When H7In6O14Sn (space group No. 1) (compare: mixture) is calculated with RPBE, the volume calculated with the RPBE functional is 10.88 Å³ per atom and the energy of formation E_f at the RPBE level is -1.191 eV atom⁻¹.

We ran RPBE on Pt2Sn2TaY (space group No. 122) (compare: mixture) and found that its volume calculated with the RPBE functional is 22.67 Å³ per atom and its energy of formation E_f at the RPBE level is -0.796 eV atom⁻¹.

We ran RPBE on SrAg4Sb2 (space group R-3m) (compare: mixture) and found that its volume calculated with the RPBE functional is 25.09 Å³ per atom and its energy of formation E_f at the RPBE level is -0.311 eV atom⁻¹. In experiments on SrAg4Sb2 (R-3m), the volume is 23.19 Å³/atom (295 K, diffraction).

When δ-HfN (compare: structure) is calculated with RPBE, the volume calculated with the RPBE functional is 11.96 Å³ per atom and the energy of formation E_f at the RPBE level is -1.464 eV atom⁻¹. In experiments on HfN (Fm-3m), the volume is 11.53 Å³/atom (diffraction) and the formation enthalpy is -88.2 kcal/mol (B1, 298 K).